DFT-PBE run on SrPt2Al4Sn in P4mm finished: total magnetic moment per atom = 0.00 Bohr magnetons per atom
DFT-PBE run on Ni2ZnGa2Bi in P-3m1, no. 164 finished: calculated band gap = 0.00 eV
r2SCAN+rVV10 run on MoOCl3 in P-421m finished: formation energy per atom = -1.43 eV/atom [experimental value: MoOCl3 (phase not stated): formation enthalpy = -623.08 kJ/mol, or -1.2916 eV/atom]
r2SCAN+U run on NaMnF3 in Cmcm, no. 63 finished: calculated band gap = 3.88 eV
HSEsol run on vacancy-ordered double perovskite Cs2TeBr6 finished: total magnetic moment per atom = 0.00 Bohr magnetons per atom
DFT-r2SCAN run on EuHBr in P4/nmm, no. 129 finished: total magnetic moment per atom = 2.33 Bohr magnetons per atom
DFT-r2SCAN run on BeSiO3 in Ibam finished: electronic contribution to the dielectric constant from r2SCAN = 2.53
DFT-PBE run on Fe3Si in Fm-3m finished: total magnetic moment per atom = 1.25 Bohr magnetons per atom [experimental value: saturation moment per atom = 1.27 μB (D0_3, 6.5 K, bulk, prepared at 800 C)]
HSEsol run on NaLiAl2Se4 in Pm, no. 6 finished: average volume per atom = 24.7 Å3/atom
r2SCAN+rVV10 fit to orders, Monte Carlo run on CsNaNi2F6 in Amm2, no. 38, transition: Néel finished: antiferromagnetic ordering temperature T_N by total-energy mapping = 281 K
DFT-r2SCAN run on VOs in Pm-3m, no. 221 finished: average volume per atom = 13.6 Å3/atom
r2SCAN+D4 run on (SBr3)(SO3Cl) in P3, no. 143 finished: D_calc = 2.51 g/cm3, formation energy ΔEcp relative to the most competing phases = 113 meV/atom
DFT-r2SCAN run on Gd2Cr2C3 in C2/m, no. 12 finished: compression modulus = 147 GPa
DFT-r2SCAN run on Na2CuFe2O6 in C2, no. 5 finished: average volume per atom = 11.0 Å3/atom
PBEsol, from the elastic constants run on RbTlS in C2/m, no. 12 finished: longitudinal elastic wave velocity of the polycrystalline aggregate = 1.89 km s⁻¹, polycrystalline transverse sound velocity = 1.16 km s⁻¹, Debye temperature θD calculated from elastic constants = 110 K
DFT-r2SCAN run on Ti5InC4 in R-3m, no. 166 finished: total magnetic moment per atom = 0.00 Bohr magnetons per atom
G0W0 from r2SCAN run on ordered Sr0.5Ca0.5O in R-3m, no. 166 finished: calculated Eg,dir − Eg (G0W0, no excitonic effects) = 0.28 eV
r2SCAN+rVV10 run on NiCr(CN2)2 in Pnnm finished: D_calc = 4.00 g/cm3, formation energy ΔEcp relative to the most competing phases = 110 meV/atom, atomization energy per atom = 5.55 eV/atom, electronic DOS g(EF) = 0.17 per eV per atom
DFT-HSE06 run on ordered CsI0.75Cl0.25 in P4/mmm, no. 123 finished: calculated min. direct gap = 4.83 eV
PBEsol+DMFT at 600 K, paramagnetic run on LiMoO3 in R3c, double counting: following, kelvin: 600 finished: DMFT spectral gap in the paramagnetic state = 0.0 eV, correlation-induced mass enhancement calculated with DMFT = 1.2, coefficient of the T-linear electronic heat capacity per formula unit in DMFT = 5.2 mJ/(mol K²), largest long-lived local moment along one axis in paramagnetic DMFT = 0.2 μB, highest DMFT-calculated instantaneous local moment along the quantization axis = 1.62 μB
DFT-r2SCAN run on LiCrTcO4 in Imm2, no. 44 finished: site magnetic moment (max.) = 2.38 μB, magnetization = 0.00 T, FM stabilisation energy against the most favourable competing order = -107 meV per magnetic atom
DFT-PBE run on EuLu2ZnAl2 in I4/mmm, no. 139 finished: D_calc = 7.42 g/cm3, formation energy ΔEcp relative to the most competing phases = 29 meV/atom, atomization energy per atom = 3.38 eV/atom, electronic DOS g(EF) = 0.69 per eV per atom
DFT-r2SCAN run on Mn2NbO6 in P42/mnm, no. 136 finished: average volume per atom = 10.3 Å3/atom
DFT-r2SCAN run on CaHf2O5 in Cc finished: total magnetic moment per atom = 0.00 Bohr magnetons per atom
r2SCAN+U run on β-Co2As2O7 in C2/m finished: total magnetic moment per atom = 0.00 Bohr magnetons per atom
GW (G0W0 from r2SCAN) run on rock-salt KF, start: r²SCAN finished: calculated band gap = 10.78 eV [experimental value: band gap = 10.9 eV]
DFT-r2SCAN run on SrAl2O4 in P21 finished: average volume per atom = 13.7 Å3/atom [experimental value: volume = 13.71 Å³/atom (diffraction)]
DFT-PBE run on Li8SnAs in R-3m, no. 166 finished: average volume per atom = 17.2 Å3/atom
r2SCAN+rVV10 run on ZnInGaS4 in P63mc, no. 186 finished: formation energy per atom = -0.78 eV/atom
DFT-r2SCAN run on Pb2InNbO6 in P21/c, no. 14 finished: total magnetic moment per atom = 0.00 Bohr magnetons per atom
DFT-r2SCAN run on MgAuF5 in P-1, no. 2 finished: total magnetic moment per atom = 0.00 Bohr magnetons per atom
DD-RSH-CAM with spin-orbit coupling run on La3SbTe3 in R3c finished: calculated DD-RSH-CAM direct–fundamental gap difference Eg,dir − Eg = 0.00 eV